MgCd<sub>2</sub>MnS<sub>4</sub> (space group Pm, No. 6) by MACE-MPA-0 (machine-learned potential) → lowest zone-center optical phonon frequency (negative if imaginary) 39.36 cm-1
LuRu<sub>3</sub>B<sub>2</sub> (space group P6/mmm, No. 191), (0001) biaxial strain, ε = +1.5% by PET-OMat-S (machine-learned potential) → volume per atom 13.3 Å³/atom [experimental value: unstrained LuRu3B2 (P6/mmm): volume = 12.88 Å³/atom (diffraction)]
Ga5AlAs5Bi (space group P3m1) by GGA-PBEsol → lowest zone-center optical phonon frequency (negative if imaginary) 25.32 cm-1
Ti<sub>2</sub>TaNbSe<sub>8</sub> (space group C2/m, No. 12) by r²SCAN (remark: doubtful) → DOS within ~0.4 eV of E<sub>F</sub> 0.500 states/eV per atom
cubic K3Sb (space group Fm-3m), at 1 GPa by HSE06@PBE → calculated lowest direct band-gap energy E<sub>dir</sub> 2.088 eV [experimental value: K3Sb (cubic, Fm-3m): band gap = 1.4 eV (p-type)]
WRuO4 (space group Cmmm), -1% biaxial strain in the (010) plane by GGA-PBEsol → DOS within ~0.2 eV of E<sub>F</sub> 0.439 states/eV per atom, E<sub>strain</sub> 4.885 meV atom⁻¹, mean in-plane stress σ<sub>∥</sub> (positive = tensile) -7.248 GPa
TaMoS2Se2 (space group P3m1), at 4.5 GPa by SCAN → calculated energy band gap 0.00 eV
ZnSnSb2 (space group P-4m2) by optB88-vdW (remark: without LO-TO splitting) → ω<sub>max</sub>(Γ) 194 cm-1
HgZnTe<sub>2</sub> (space group P3m1, No. 156), +0.5% [0001] uniaxial strain by LDA → volume per atom 29.9 Å³/atom
ZrTi3O8 (space group P-4m2), -0.75% uniaxial strain along [110] by PBE+U → calculated lowest direct band-gap energy E<sub>dir</sub> 2.776 eV
HfZr<sub>2</sub>NbO<sub>8</sub> (space group P-4m2, No. 115), (110) biaxial strain, ε = +1.5% by GGA-PBEsol → perpendicular strain ε<sub>⊥</sub> along the (110) normal -0.740 %
Hf<sub>2</sub>InC MAX phase (space group P6<sub>3</sub>/mmc, No. 194), +1.2% [1-100] uniaxial strain by GGA-PBE → volume per atom 18.0 Å³/atom
HfCoIr<sub>2</sub>Si<sub>4</sub> (space group Pm, No. 6) by GGA-PBEsol → crystal density 10.72 g/cm^3, mean nearest-neighbour distance 2.354 angstrom, a 5.491 angstrom, b lattice parameter 3.673 angstrom, c-axis length 5.754 angstrom, angle β between the conventional lattice vectors a and c 101.4 deg
Ti<sub>2</sub>SiO<sub>2</sub> (space group I-4m2, No. 119) by PBE+D3(BJ) (remark: without LO-TO splitting) → ω<sub>max</sub>(Γ) 660 cm-1
K<sub>5</sub>NaSe<sub>3</sub> (space group P-62m, No. 189) by HSE03 → calculated lowest direct band-gap energy E<sub>dir</sub> 1.778 eV
HfSb (space group Pm-3m, No. 221) by GGA-PBE → DOS within ~0.2 eV of E<sub>F</sub> 1.077 states/eV per atom, mean Fermi speed 4.483 10⁵ m/s
hexagonal Gd<sub>2</sub>O<sub>3</sub>, +2.4% [0001] uniaxial strain by GGA-PBE → net spin moment 2.80 μB per atom
CoCu (space group P3m1, No. 156), (0001) biaxial strain, ε = -0.75% by GGA-PBE → perpendicular strain ε<sub>⊥</sub> along the (0001) normal 0.445 %
SnGeSeTe (space group Pmm2, No. 25), (001) biaxial strain, ε = +1.5% by r²SCAN → E<sub>strain</sub> 3.488 meV atom⁻¹, mean in-plane stress σ<sub>∥</sub> (positive = tensile) 1.336 GPa
YScTaNbO<sub>8</sub> (space group P2, No. 3) by r²SCAN → a 4.985 angstrom, b lattice parameter 5.658 angstrom, c-axis length 5.183 angstrom, crystal density 6.095 g/cm^3, mean nearest-neighbour distance 1.960 angstrom, angle β between the conventional lattice vectors a and c 93.27 deg
Ba<sub>2</sub>PbHfO<sub>6</sub> (space group P4/mmm, No. 123) by GGA-PBE → m<sub>e</sub>* 0.26 m0
ScBN2 (space group P3m1) by r²SCAN → volume per atom 10.3 Å³/atom
YbMg<sub>2</sub>Bi<sub>2</sub> (space group P-3m1, No. 164), (0001) biaxial strain, ε = -2.4% by SevenNet-0 (machine-learned potential) (remark: without LO-TO splitting) → ω<sub>max</sub>(Γ) 195 cm-1
ScMo<sub>2</sub>Cr (space group P2/m, No. 10), +2% (100) biaxial strain, out-of-plane dimension fixed by GGA-PBEsol → DOS within ~0.2 eV of E<sub>F</sub> 1.108 states/eV per atom, mean Fermi speed 3.390 10⁵ m/s, E<sub>strain</sub> 14.76 meV atom⁻¹, mean in-plane stress σ<sub>∥</sub> (positive = tensile) 7.590 GPa
Sb (space group Pm-3m) by r²SCAN → volume per atom 29.2 Å³/atom [experimental value: volume = 31.55 Å³/atom (diffraction)]
Er3Ni2O7 (space group Cmcm) by PBE+U → ΔE<sub>f</sub> -2.85 eV per atom
CdZn<sub>2</sub>Se<sub>3</sub> (space group P3m1, No. 156), +1.5% [11-20] uniaxial strain by GLLB-SC → m<sub>e</sub>* 0.11 m0
In<sub>2</sub>GaPSb<sub>2</sub> (space group Imm2, No. 44) by GGA-PBE → volume per atom 30.7 Å³/atom
Li<sub>3</sub>Co<sub>2</sub>TaO<sub>6</sub> (space group C2/m, No. 12) by MACE-MPA-0 (machine-learned potential) (remark: without LO-TO splitting) → ω<sub>max</sub>(Γ) 660 cm-1
Li2La2Ti3O10 (space group I4/mmm), at 12 GPa by GGA-PBEsol → a 3.808 angstrom, c-axis length 24.18 angstrom, crystal density 5.639 g/cm^3, mean nearest-neighbour distance 1.939 angstrom, min. Li–1NN distance 1.927 angstrom, distance from Li to its farthest first-shell neighbor 1.927 angstrom [experimental value: Li2La2Ti3O10 (I4/mmm) at ambient pressure: a = 3.83, c = 26.56 Å (powder X-ray diffraction)]
Pb2AsTaO6 (space group Amm2), on the lattice of Pb2SbTaO6 by HSE06@PBE → calculated energy band gap 1.94 eV
MoP (space group P-6m2, No. 187), (0001) biaxial strain, ε = +3.6% by GGA-PBE → a 3.356 angstrom, c-axis length 3.126 angstrom, crystal density 6.912 g/cm^3, mean nearest-neighbour distance 2.490 angstrom, min. P–1NN distance 2.490 angstrom, distance from P to its farthest first-shell neighbor 2.490 angstrom [experimental value: unstrained MoP (P-6m2): density = 7.34 g/cm³; unstrained MoP (hP2, P-6m2): a = 3.23 Å]